DFT results

When WMg3P4 (P1, No. 1) is calculated with r2SCAN+rVV10, the net moment is 0.00 μB/atom.

When Y5C3As (Pbam) is calculated with DFT-r2SCAN, the density is 5.17 g/cm³, the cohesive energy is 5.87 eV/atom and the states at Fermi level is 0.02 per eV per atom.

When SnZn2Zr2 (Pmmm, No. 47) is calculated with DFT-r2SCAN, the density is 7.55 g/cm³, the energy above competing phases is 73 meV/atom, the cohesive energy is 3.93 eV/atom and the states at Fermi level is 0.44 per eV per atom.

We ran r2SCAN+rVV10 on Cr2ScAs2 (P-3m1, No. 164) and found that its net moment is 0.00 μB/atom.

When Mn2ScLuSi2 (P2_1/c, No. 14) is calculated with DFT-r2SCAN, the gain of a spin spiral over the lowest collinear order is 0.0 meV per magnetic atom, the twist of the spin spiral is 0 ° per nm and the angle from collinear of the spiral's nearest spins that turn is 0.00 °.

When tetragonal V2O5P is calculated with r2SCAN+U, the energy of formation is -2.52 eV/atom.

We ran DFT-r2SCAN on Co8LaCa7N8 (I-4m2, No. 119) and found that its largest atomic moment is 1.38 μB, its magnetisation is 0.00 T and its size of the spin polarisation at Fermi level is 0.00 %.

When MnReGe2 (P2_1, No. 4) is calculated with DFT-r2SCAN, the volume is 14.7 Å³/atom.

When MnMo3(210) surface (Fm-3m, No. 225) is calculated with DFT-r2SCAN, the work function is 4.09 eV.

We ran DFT-HSE06 on Fe5O8 (P4_32_12, No. 96) (remark: the magnetic order is undecided) and found that its largest atomic moment is 3.89 μB, its magnetisation is 0.32 T and its lead of parallel spins over the best other order is -246 meV per magnetic atom.

When Au4PCl (I4_1/amd, No. 141) is calculated with r2SCAN+rVV10, the volume is 22.0 Å³/atom.

We ran r2SCAN+rVV10 on VMnSe3F (Cm, No. 8) and found that its volume is 18.9 Å³/atom.

When KTiO2 (R-3m) is calculated with DFT-r2SCAN (remark: the magnetic order is undecided), the largest atomic moment is 0.67 μB, the magnetisation is 0.00 T, the size of the spin polarisation at Fermi level is 0.00 % and the lead of parallel spins over the best other order is -4 meV per magnetic atom.

When NiSr2O4 (I4/mmm, No. 139) is calculated with DFT-r2SCAN (remark: the magnetic order is undecided), the net moment is 0.09 μB/atom.

When Nb2SrO4 (P2_1/c, No. 14) is calculated with DFT-r2SCAN, the net moment is 0.00 μB/atom.

When AlRhMn (P4/mmm, No. 123) is calculated with DFT-r2SCAN, the shear modulus is 81 GPa and the Young's modulus is 204 GPa.

When PdRu3 (Pmmn, No. 59) is calculated with DFT-r2SCAN, the density is 12.30 g/cm³, the energy above competing phases is 77 meV/atom, the cohesive energy is 5.67 eV/atom and the states at Fermi level is 0.84 per eV per atom.

We ran DFT-r2SCAN on FeTi15C16 (Im-3m, No. 229) (remark: the magnetic order is undecided) and found that its largest atomic moment is 2.36 μB, its magnetisation is 0.09 T, its size of the spin polarisation at Fermi level is 17 % and its lead of parallel spins over the best other order is 0.0 meV per magnetic atom.

Measurements on CoS2 (Pa-3) find a volume of 14.16 Å³/atom (295 K, diffraction). When CoS2 (Pnnm) is calculated with DFT-r2SCAN, the volume is 14.4 Å³/atom.

When Sn2Ru2Fe2NbTi (P-4m2, No. 115) is calculated with DFT-r2SCAN, the density is 9.42 g/cm³, the energy above competing phases is 115 meV/atom, the cohesive energy is 5.20 eV/atom and the states at Fermi level is 0.47 per eV per atom.

We ran DFT-r2SCAN on Be4LiP3 (I-4m2, No. 119) and found that its net moment is 0.00 μB/atom.

In the lab, Cu2BaS2 (phase not stated) shows a band gap of 2.3 eV. We ran r2SCANh on Cu2BaS2 (I4_1/amd, No. 141) and found that its calculated band gap is 2.52 eV.

We ran DFT-r2SCAN on AgTi5Ca (P2_1/m, No. 11) and found that its energy of formation is 0.00 eV/atom.

We ran DFT-r2SCAN on W4HfC5(10-12) surface (P6_3/mmc, No. 194) and found that its work function is 4.88 eV.